Computed values

Task: estimate the PET-OMAD-S (machine-learned potential) result for Si4Ge3C (#6).
Answer: volume per atom 18 A^3/atom

Q: What does DFT (LDA) give for ScGaInN3 (#4)?
A: The volume per atom is 13 A^3/atom.

Task: estimate the DFT (LDA) result for CSi5 (#12).
Answer: volume per atom 16 A^3/atom

Q: What does r²SCAN+D3(BJ) give for HfWSe4 (#1)?
A: The volume per atom is 22 A^3/atom.

Q: What does DFT-PBE give for TlF3 (R-3c)?
A: The volume per atom is 17 A^3/atom.
In the lab, TlF3 (Pnma) shows a volume of 12.25 Å³/atom (diffraction).

Q: What does PET-MAD-S 1.6 (machine-learned potential) give for BiInPd2Au4 (#123)?
A: The volume per atom is 19 A^3/atom.

Task: estimate the DFT-PBEsol result for ordered Mg0.5Hg0.5In2S4 (#216).
Answer: volume per atom 23 A^3/atom

Q: What does PET-MAD-S 1.6 (machine-learned potential) give for ordered Mg0.75Zn0.25Se (#166)?
A: The volume per atom is 20 A^3/atom.